First-principles data

According to DFT-r2SCAN, Zr₃WN₆ [Ia3̄] has a B0 of 235 GPa.
At the DFT-r2SCAN level, Zr₄W₅Mo₃ [R3̄m] shows a net magnetization of 0.0 μB per atom.
According to DFT-r2SCAN, Zr3Sn2B4 [P-3m1] has a net magnetization of 0.0 μB per atom.
According to DFT-HSE06, KBaWN₃ [Cmce] has a V/N of 20 Å³/atom.
According to r²SCANh, Ag₁₅CuGa₈B₈O₃₂ [C2] has a calculated band gap including spin-orbit coupling of 1.02 eV, a D_calc of 6.64 g/cc and a signed distance to the hull of all other phases (positive above) of 90 meV per atom.
According to DFT-r2SCAN, Y₆In₂O [Fm3̄m] has an enthalpy of formation of -1.0 eV per atom.
According to r²SCAN+rVV10, VSbO5 [C2/c] has an enthalpy of formation of -2.0 eV per atom.
At the r²SCAN+rVV10 level, Ba₃As₂Se₆ [R3c] shows a B0 of 30 GPa.
At the DFT-r2SCAN level, CoPt7 [Fm-3m] shows a V/N of 15 Å³/atom.
According to DFT-r2SCAN, KCuHfS₃ [Cmcm] has a V/N of 21 Å³/atom.
According to DFT-r2SCAN, CsThRu₄As₄ [P4/mmm] has a D_calc of 8.22 g/cc, a signed distance to the hull of all other phases (positive above) of 50 meV per atom, a cohesive energy (E_coh) of 4.95 eV per atom and an electronic DOS g(EF) of 0.61 per eV per atom.
At the DFT-r2SCAN level, Zr₃Ru₂Ag₂ [I4/mmm] shows a B0 of 136 GPa.
Experiment gives YN (Fm-3m) a volume of 14.65 Å³/atom (diffraction). At the r²SCANh level, YN [P6₃/mmc] shows a V/N of 17 Å³/atom.
According to DFT-r2SCAN, CoRuSiP(101) surface [Pmn2₁] (slab: large) has an E_ads of H₂O (r2SCAN) of -0.56 eV, an E_ads of NH₃ (r2SCAN) of -1.02 eV and a H₂O adsorption energy minus NH₃ adsorption energy with the r2SCAN meta-GGA functional of 0.46 eV.
At the DFT-HSE06 level, Cs₃Co₂NbN₄ [P1̄] shows a calculated smallest direct gap of 1.87 eV.
At the DFT-r2SCAN level, Zn₈Ga₄TaSb₃N₁₆(011̄) surface [P1] shows a surface energy σ of 1.4 J m-2.